First-principles data

Al₂Si₂P₃Br₃ (P31m) was studied in r²SCAN+D3(BJ) (remark: doubtful), where its mean electron effective mass equals 1.14 electron masses.

A neutral O vacancy (site 5 of 8) in Ti3SiO8 (Cm) (36-atom cell) was studied in DFT (PBEsol), where its calculated widest gap near the Fermi level equals 1.923 eV and its calculated gap between filled and empty levels equals 0.870 eV.

Neutral antisite Sc on the Fe sublattice in AuFeSc₂ (P4/mmm) (32 atoms/cell) was studied in HSE06 hybrid DFT, where its density of states within about 0.4 eV of the Fermi level equals 0.401 states/eV per atom.

A neutral H interstitial in ZrCaN₂ (R-3m) (28-atom cell, μi = μi(pure element)) was studied in vdW-DF2 (remark: doubtful: it includes the strain energy of another functional's geometry), where its formation energy equals 1.15 eV.

Within optB88-vdW, Pb substituting for In (6-fold site) in In₃Pd₂ (P-3m1) (with 11.1% lead) is found to have a density of states within about 0.4 eV of the Fermi level of 0.306 states/eV per atom.

Within HSE06 hybrid DFT, neutral antisite Pt on the La sublattice in In₃Pt₂La₃ (P-62m) (24-atom cell, μi = μi(pure element)) (remark: doubtful: it includes the strain energy of another functional's geometry) is found to have a formation energy of 2.18 eV.

Within r2SCAN meta-GGA, the (11-20) facet of MoTaN₂ (P-3m1) (7.2-Å-thick slab) is found to have a density of states within about 0.2 eV of the Fermi level of 0.512 states/eV per atom.

Within HSE06 hybrid DFT, NiMo₇ (Im-3m) is found to have a density of states within about 0.4 eV of the Fermi level of 0.560 states/eV per atom.

ScAu8Ga2 (P-1) was studied in DFT (PBEsol), where its volume equals 16.9 Å³ per atom.

Pd₄Sr₂P₃ (I-4m2) was studied in DFT (PBEsol), where its bulk modulus equals 112 GPa.

Within DFT (PBEsol), the (100) facet of Ga₃V (I4/mmm) (5.5-Å-thick slab) is found to have a calculated band gap of 0.00 eV.

A two-dimensional (2D) nanosheet of Nb₂Se₃ (P3m1) (2L) was studied in DFT-LDA (remark: doubtful), where its work function equals 5.42 eV.

The (100) surface of Hf3CSb (Cmcm) (3.5 Å film) was studied in rev-vdW-DF2, where its density of states within about 0.2 eV of the Fermi level equals 0.819 states/eV per atom.

Within DFT-LDA, Nb substituting for W in MoWSe₄ (P-6m2) (1 of 4 replaced) (remark: doubtful) is found to have a calculated widest gap near the Fermi level of 0.576 eV. In the lab, Mo0.5W0.5Se2 (monolayer, P63/mmc) shows an optical gap of 1.65 eV (monolayer, 12 K, photoluminescence).

Within r²SCAN+SOC, Rh₃Ca₂As (R-3m) is found to have a density of states within about 0.4 eV of the Fermi level of 0.512 states/eV per atom.

Within r2SCAN meta-GGA, the (11-20) facet of Al₂CoTi (R3m) (4.3-Å-thick slab) is found to have a mean distance to the nearest neighbour of 2.405 Å, a distance between the film's outermost nuclei of 3.164 Å and a shortest distance between two atoms of 2.230 Å.